With GGA-PBEsol, we obtain for cubic zinc telluride (-1% biaxial strain in the (110) plane) a longitudinal wave speed cL in a polycrystal of 3.870 km s⁻¹, a polycrystalline shear wave velocity of 2.042 km s⁻¹ and a Debye temperature from elastic constants of 224.9 K. As measured, unstrained ZnTe (F-43m) has a longitudinal speed of sound of 3.8 km/s (298 K) and a Debye temperature of 220 K.

With GGA-PBEsol, we obtain for Ta3V [Fm-3m] a longitudinal wave speed cL in a polycrystal of 4.323 km s⁻¹, a polycrystalline shear wave velocity of 1.952 km s⁻¹ and a Debye temperature from elastic constants of 256.9 K.

Calculations on AlBNP [P3m1] (-0.5% uniaxial strain along [1-100]) with GGA-PBEsol yield a longitudinal wave speed cL in a polycrystal of 10.41 km s⁻¹, a polycrystalline shear wave velocity of 6.179 km s⁻¹ and a Debye temperature from elastic constants of 905.3 K.

With GGA-PBEsol, we obtain for Ca3Ga3Sn2GeH3 [R3] a longitudinal wave speed cL in a polycrystal of 4.537 km s⁻¹, a polycrystalline shear wave velocity of 2.749 km s⁻¹ and a Debye temperature from elastic constants of 340.7 K.

With GGA-PBEsol, we obtain for face-centered cubic palladium a longitudinal wave speed cL in a polycrystal of 4.750 km s⁻¹, a polycrystalline shear wave velocity of 2.061 km s⁻¹ and a Debye temperature from elastic constants of 284.0 K. In experiments on it, the longitudinal speed of sound is 4.68 km/s, the transverse speed of sound is 2.005 km/s (cubic, 0 K) and the Debye temperature is 275 K.

With PET-OMAD-S (machine-learned potential), we obtain for SnSi3C4 [P-43m] a longitudinal wave speed cL in a polycrystal of 9.235 km s⁻¹, a polycrystalline shear wave velocity of 5.667 km s⁻¹ and a Debye temperature from elastic constants of 823.3 K.

With GGA-PBE, we obtain for potassium hydride [Fm-3m] a longitudinal wave speed cL in a polycrystal of 4.403 km s⁻¹, a polycrystalline shear wave velocity of 2.711 km s⁻¹ and a Debye temperature from elastic constants of 312.9 K.

Calculations on vacancy-ordered double perovskite cesium hexachlorostannate(IV) with GGA-PBEsol yield a longitudinal wave speed cL in a polycrystal of 2.320 km s⁻¹, a polycrystalline shear wave velocity of 1.310 km s⁻¹ and a Debye temperature from elastic constants of 138.5 K.

Calculations on NaCl-type yttrium monosulfide (at 1 GPa) with PET-OMAD-S (machine-learned potential) yield a longitudinal wave speed cL in a polycrystal of 5.609 km s⁻¹, a polycrystalline shear wave velocity of 2.897 km s⁻¹ and a Debye temperature from elastic constants of 355.0 K. When YS (Fm-3m) at ambient pressure is measured, the longitudinal speed of sound is 5.794 km/s (single crystal, isotropic average of ultrasonic single-crystal elastic constants). When YS (NaCl structure, Fm-3m) at ambient pressure is measured, the Debye temperature is 387 K (from elastic constants). When YS (NaCl type, Fm-3m) at ambient pressure is measured, the transverse speed of sound is 3.181 km/s (polycrystal).

With LDA, we obtain for Na2LiY3S6 [C2/m] a longitudinal wave speed cL in a polycrystal of 5.397 km s⁻¹, a polycrystalline shear wave velocity of 3.168 km s⁻¹ and a Debye temperature from elastic constants of 381.9 K.

With PET-OMat-S (machine-learned potential), we obtain for TiWMoNi [F-43m] a longitudinal wave speed cL in a polycrystal of 5.056 km s⁻¹, a polycrystalline shear wave velocity of 2.373 km s⁻¹ and a Debye temperature from elastic constants of 324.5 K.

With GGA-PBEsol, we obtain for zinc-blende mercuric selenide (at 2 GPa) a longitudinal wave speed cL in a polycrystal of 3.079 km s⁻¹, a polycrystalline shear wave velocity of 1.249 km s⁻¹ and a Debye temperature from elastic constants of 138.6 K. In the lab, HgSe (F-43m) at ambient pressure shows a Debye temperature of 151 K (from elastic constants, 10 MHz pulse-echo elastic constants).